| formula | space group | case | theory | remark | result | measured |
|---|---|---|---|---|---|---|
| Cs2FCl | R-3m | neutral F vacancy, under -1.2% of biaxial strain in the (0001) plane (on the ordered crystal's own axes), 28-atom cell | r²SCAN+D4 | doubtful | net spin magnetization integrated over the cell 0.000 Bohr magnetons; maximum atom-resolved spin moment 0.000 Bohr magnetons | - |
| ZrTiSi2 | P21/m | (010) surface, 3.7 Å film | PW91 | doubtful: it includes the strain energy of another functional's geometry | E_surf 1.80 J m⁻² | - |
| BiSbS3 | - | neutral point defect Sb_S (next to 1 Bi and 2 Sb) in a sheet, 20 atoms/cell | AM05 | doubtful | WF 5.87 eV | - |
| FeB-type ZrSi | - | point defect W_Zr, W doping level: 25% | DFT-PBEsol | - | lattice parameter a 6.712 angstrom; unit-cell parameter b 3.769 angstrom; cell length c 5.161 angstrom; average of the 7 shortest interatomic distances from the doping site 2.661 angstrom; volume change per atom -5.552 % | - |
| SnSi5C6 | P3m1 | Ga substituting for Si (site 3 of 5), 20% Ga | DFT-PBE | - | lattice parameter a 3.202 angstrom; cell length c 16.07 angstrom | - |
| orthorhombic MgSiN2 | Pna21 | (100) surface, 13.2 Å film | HSE06@PBE | - | EA 2.16 eV | - |
| MnRuP2 | Pmn21 | - | MACE-MPA-0 (machine-learned potential) | - | incompressibility 189 GPa | - |
| orthorhombic Hf3CN2 | Immm, No. 71 | - | DFT-PBEsol | - | formation energy -1.72 eV atom⁻¹ | - |
| tetragonal Bi2O2Te | I4/mmm, No. 139 | (101) surface, film thickness 11.4 Å | DFT (r2SCAN) | - | E_surf 0.44 J m⁻² | - |
| orthorhombic CrTiH | Amm2, No. 38 | - | MACE-MPA-0 (machine-learned potential) | - | frequency of the lowest Γ-point optical mode (negative values denote imaginary frequencies) 158.7 cm⁻¹ | - |
| SeS5 | C2 | - | PET-OMat-S+D3(BJ) (machine-learned potential) | - | G_VRH 10.43 GPa; Young's modulus (Voigt–Reuss–Hill average) 25.76 GPa; ν_H 0.234 | - |
| Ge4STe2Se | - | sheet | DFT (LDA) | doubtful: it includes the strain energy of another functional's geometry | mixing energy relative to isostructural Ge4SSe3 and Ge4STe3 sheets 2.499 meV per atom | - |
| tetragonal Al2NiRu | P4/mmm, No. 123 | (110) surface, film thickness 6.3 Å | DFT-PBE | - | density of states N(E) averaged over approximately E_F ± 0.2 eV 0.487 states/eV per atom | - |
| trigonal ordered Cd0.5Zn0.5S | P3m1, No. 156 | (11-20) surface, film thickness 7.9 Å | PBE+D3(BJ) | doubtful: it includes the strain energy of another functional's geometry | E_surf 0.50 J m⁻² | - |
| tetragonal ordered Mo0.75W0.25GeSi | I4mm, No. 107 | - | DFT-PBE | doubtful: it includes the strain energy of another functional's geometry | ΔE_mix vs. I4mm WGeSi and I4mm MoGeSi -0.747 meV per atom | - |
| trirutile Ta2MgO6 | - | (001) surface, film thickness 9.2 Å | DFT-PBE | - | computed bandgap 2.61 eV | Ta2MgO6 (P42/mnm): optical gap 4.28 eV (at an unstated temperature, from the absorption edge in transmission, on a single crystal) |
| MgCu2-type SrAl2 | Fd-3m | - | BLYP | - | density of states N(E) averaged over approximately E_F ± 0.4 eV 0.501 states/eV per atom | - |
| orthorhombic MgGeN2 | Pna2_1, No. 33 | (100) surface, film thickness 8.2 Å | WC | doubtful: it includes the strain energy of another functional's geometry | E_surf 1.88 J m⁻² | - |
| hexagonal VAlN2H | P-6m2, No. 187 | neutral antisite vanadium on the Al sublattice, biaxially strained by +2% in the (0001) plane (ordered-cell indices), supercell of 35 atoms, chemical potentials of the pure elements | MACE-MPA-0 (machine-learned potential) | - | defect formation enthalpy ΔH_f -0.25 eV | - |
| monoclinic ordered GeAs0.5P0.5 | Cm, No. 8 | freestanding sheet, thickness of 2 layers | PBE+D3(BJ) | doubtful | ionization potential (IP) 4.90 eV | - |
| Fe5B2Si | I4/mcm | - | DFT (LDA) | - | density of states N(E) averaged over approximately E_F ± 0.4 eV 1.071 states/eV per atom; spin polarisation of the electronic states near the Fermi level -31.78 %; maximum atom-resolved spin moment 1.497 Bohr magnetons | - |
| tetragonal Cd3SeTe2 | I-4m2, No. 119 | (100) surface, film thickness 9.0 Å | AM05 | doubtful: it includes the strain energy of another functional's geometry | E_surf 0.26 J m⁻² | - |
| hexagonal MoNbCN | P6_3mc, No. 186 | - | DFT-PBE | - | computed bandgap 0.00 eV | - |
| LiMg2 | P-3m1 | - | r²SCAN+D3(BJ) | - | density of states N(E) averaged over approximately E_F ± 0.4 eV 0.403 states/eV per atom | - |
| monoclinic InSc2YN4 | C2/m, No. 12 | (010) surface, film thickness 4.9 Å | DFT-PBEsol | - | WF 3.92 eV | - |
| alpha-SrSi2 | - | (001) surface, film thickness 8.2 Å | r²SCAN+D3(BJ) | - | computed bandgap 0.00 eV | bulk SrSi2 (SrSi2 type, P4332): band gap 0.04 eV (thermal gap from carrier density at 180-300 K, Hall carrier density) |
| InSb | - | (110) surface, film thickness 9.2 Å | WC | - | EA 3.70 eV | electron affinity 4.59 eV (single crystal, (110) face, photoelectric threshold minus gap) |
| C | R-3m | sheet, 3 layers | rVV10 | - | cleavage energy E_cl 0.45 J m⁻² | - |
| tetragonal HgLa | P4/mmm, No. 123 | point defect Al_Hg, +3% biaxial strain in the (001) plane, 1/16 doping | DFT (r2SCAN) | - | density of states N(E) averaged over approximately E_F ± 0.4 eV 1.061 states/eV per atom | - |
| AlW2 | Fmmm | (001) surface, 13.1 Å film | DFT-PBEsol | - | mean nearest-neighbor separation 2.649 angstrom; film thickness measured between the outermost atomic centers 10.76 angstrom; minimum interatomic distance 2.629 angstrom | - |
| orthorhombic W3VSi8 | Immm, No. 71 | (010) surface, film thickness 11.8 Å | DFT-PBE | - | mean nearest-neighbor separation 2.552 angstrom; film thickness measured between the outermost atomic centers 10.33 angstrom; minimum interatomic distance 2.465 angstrom | - |
| orthorhombic ordered LuTa0.5Nb0.5O4 | Immm, No. 71 | - | DFT (r2SCAN) | - | average distance from Nb to its 6 nearest neighbors 2.013 angstrom | - |